With HSE06, we obtain for P2 Se5 in #14 a computed E$_g$^dir of 2.44 eV.
Calculations on bytízite (Cu$_3$SbSe$_3$) (structure from r2SCAN relaxation) with B3LYP yield a computed E$_g$^dir of 1.90 eV.
Calculations on Cd1 Cs1 In1 Te3 in #15 with r2SCAN+D3 yield a computed E$_g$^dir of 1.75 eV. Measurements on Cd1 Cs1 In1 Te3 (C2/c) find a band gap of 1.78 eV (monoclinic).
With vdW-DF3-opt2, we obtain for B4 W1 in #194 a formation energy per atom of -0.24 eV/atom.
Calculations on Cd1 P4 in #14 with AM05 yield a formation energy per atom of -0.08 eV/atom.
With HSE06, we obtain for cubic BSb a unit cell dimension a of 5.226 Å.
Calculations on Se4 Sn2 Sr1 in #43 with RPBE (remark: it relaxed far from the starting structure) yield a formation energy per atom of -0.80 eV/atom.
Calculations on cubic Hf3N4 in I-43d with BLYP yield a formation energy per atom of -1.44 eV/atom.
Calculations on Zn3As2 in P42/nmc with rVV10 yield a volume of 21.7 A^3/atom. When it is measured, the volume is 20.33 Å³/atom (diffraction).
With B3LYP, we obtain for zinc-blende InP in #216 a modulus of elasticity in shear (isotropic) of 35.3 GPa, an orientation-averaged Young's modulus of 88.6 GPa, an isotropic transverse contraction ratio of 0.255, an elastic modulus C$_{11}$ of 91.8 GPa, an elastic modulus C$_{12}$ of 44.4 GPa and an elastic modulus C$_{13}$ of 44.4 GPa. In the lab, it shows a shear modulus of 36.5 GPa (zincblende, isotropic polycrystal average), a Young's modulus of 86 GPa, a Poisson's ratio of 0.37 (zincblende, single crystal, 300 K, stress and strain within (111) plane, derived from measured elastic constants, ultrasound velocity), a C11 of 102.2 GPa (zinc-blende, single crystal, 298 K, average of three measurements, ultrasound velocity) and a C12 of 56.1 GPa (298 K).
Calculations on CsNbB2O6 in Pmn21 with B3LYP yield a unit cell dimension a of 7.595 Å, a b of 4.083 Å and a cell parameter along the c axis of 9.857 Å. When it is measured, a = 7.527, b = 3.988, c = 9.717 Å (diffraction, on the paper's own axes).
Calculations on rutile FeF2 in P42/mnm with MS2 yield a spin moment per Fe atom of 3.34 Bohr magnetons. When it is measured, the ordered moment is 3.93 μB (rutile, single crystal, for Fe, high-energy nonresonant magnetic x-ray diffraction).
With r2SCAN0, we obtain for CsCl-type ScRh a volume of 16.3 A^3/atom. Experimentally, it has a volume of 16.45 Å³/atom (diffraction).
Calculations on Eu1 Ge1 Li2 S4 in #121 with HSEsol yield a volume of 20.1 A^3/atom.
With BLYP, we obtain for Ca1 Zn2 in #74 a modulus of elasticity in shear (isotropic) of 15.6 GPa, an orientation-averaged Young's modulus of 40.9 GPa, an isotropic transverse contraction ratio of 0.310, an elastic modulus C$_{11}$ of 66.6 GPa, an elastic modulus C$_{12}$ of 36.8 GPa and an elastic modulus C$_{13}$ of 25.2 GPa.
With HLE17, we obtain for Ag8 Se6 Sn1 in #31 (structure from r2SCAN relaxation) (remark: it relaxed far from the starting structure) a computed E$_g$^dir of 0.56 eV. Experiment gives it a band gap of 0.8 eV (powder, optical absorption).
Calculations on CoSb$_3$ skutterudite with vdW-DF2 yield a modulus of elasticity in shear (isotropic) of 44.3 GPa, an orientation-averaged Young's modulus of 107 GPa, an isotropic transverse contraction ratio of 0.204, an elastic modulus C$_{11}$ of 132 GPa, an elastic modulus C$_{12}$ of 24.3 GPa and an elastic modulus C$_{13}$ of 24.3 GPa. In the lab, CoSb3 (Im-3) shows a shear modulus of 61 GPa (skutterudite, 298 K, 99% dense), a Young's modulus of 148 GPa (ultrasound and nanoindentation) and a Poisson's ratio of 0.22.
Calculations on S4 Ta1 Tl3 in #217 with PBEsol yield a unit cell dimension a of 7.599 Å. When it is measured, a = 7.67 Å (diffraction).
Calculations on alpha-Cd3P2 in P42/nmc with vdW-DF-cx yield a unit cell dimension a of 8.731 Å and a cell parameter along the c axis of 12.247 Å. In experiments on it, a = 8.746 Å (tetragonal, 300 K).
Calculations on vacancy-ordered double perovskite Cs2SnBr6 in Fm-3m with r2SCANh yield a volume of 36.7 A^3/atom.
Calculations on rock-salt MnO in #225 with revPBE+D3 (remark: D3 may have made this false) yield a formation energy per atom of -1.49 eV/atom. Measurements on it find a formation enthalpy of -385.22 kJ/mol (manganosite, 298 K, calorimetry).
Calculations on honeycomb Li$_2$IrO$_3$ with HSEsol yield a computed E$_g$^dir of 1.21 eV. Experiment gives Li2IrO3 (C2/m) a band gap of 0.34 eV (optical conductivity onset).
With r2SCANh, we obtain for Eu1 Ir2 Si2 in #139 a volume of 17.1 A^3/atom. In experiments on it, the volume is 16.78 Å³/atom (diffraction).
Calculations on diaspore (AlO(OH)) with PBEsol yield an elastic modulus C$_{33}$ of 275 GPa, an elastic modulus C$_{44}$ of 93.9 GPa and an elastic modulus C$_{66}$ of 128 GPa.